Simulation summary

| crystal | space group | case | method | remark | ionization energy [eV] | expt. |
|---|---|---|---|---|---|---|
| zinc-blende aluminium phosphide(110) surface | F-43m, cubic | 3.9 Å slab | r²SCAN+D3(BJ) | - | 6.30 | - |
| wurtzite silicon carbide(10-10) surface | - | H-passivated thin film, t = 8.0 Å | PBE | - | 5.00 | - |
| MoS6W2 | - | freestanding sheet | PBEsol | - | 5.82 | - |
| HgTe | F-43m | (110) surface, 13.8 Å film | LDA | - | 5.11 | HgTe (F-43m): ionisation energy 5.5 eV (photoelectric threshold) |
| GeSi5(100) surface | Imm2, orthorhombic | H-passivated thin film, t = 3.9 Å | PBE | - | 5.10 | - |
| Mo2S3Se | Cm, monoclinic | freestanding sheet, 2-layer | vdW-DF | doubtful | 5.11 | - |
| Pb2SeSnTe2(10-10) surface | P-3m1, trigonal | 11.8 Å slab | r²SCAN+rVV10 | - | 4.57 | - |
| CdSiN2 | R3m | (11-20) surface, 6.3 Å film | PBE | - | 5.24 | - |
| orthorhombic germanium monosulfide | - | freestanding sheet, 1-layer slab | LDA | - | 5.18 | GeS (orthorhombic layered, Pnma): ionisation energy 5.74 eV (XPS) |
| CdHfCl6 | R3 | sheet, 2 layers | LDA | doubtful: the reference from which the result counts may be unsound | 8.14 | - |
| zinc-blende GeSi(110) surface | - | H-passivated thin film, t = 7.8 Å | r²SCAN | - | 4.70 | - |
| SnSi3 | P3m1 | (11-20) surface, 6.0 Å film, hydrogen-capped | PBE | - | 5.17 | - |